First-principles data

| Formula | Symmetry | System | Method | Remark | max. atomic spin moment ms [μB] | observed |
|---|---|---|---|---|---|---|
| MnP2GeSe6 | C2 | two-dimensional (2D) nanosheet, 2-layer | rev-vdW-DF2 | - | 4.169 | - |
| LuCsAsBr | P-6m2 | neutral O_i, 32-site supercell | PBEsol | doubtful | 0.675 | - |
| manganese thiochromite | I4_1/amd | - | LDA | doubtful: the moment doesn't fit the electron count, so bands are partly filled on this k-mesh | 3.363 | MnCr2S4 (Fd-3m): ordered moment = 4.7 μB (powder, for Mn, 4.2 K, neutron diffraction) |
| calcium manganese fluoride CaMnF4 | I4/mcm | - | r2SCAN | - | 4.218 | - |